Calculated properties

compound & space group & method & electronic permittivity by r2SCAN & measured \\
\hline
Y4Ga4O11 & P1 & DFT (r2SCAN) & 4.94 & - \\
orthorhombic LaGaO3 & Pnma & DFT (r2SCAN) & 4.63 & - \\
AuPO4 & C2/c, #15 & DFT (r2SCAN) & 4.00 & - \\
MgAl2O4 & Imma, #74 & DFT (r2SCAN) & 2.97 & MgAl2O4 (Fd-3m): electronic permittivity 2.77 (300 K, infrared reflectance) \\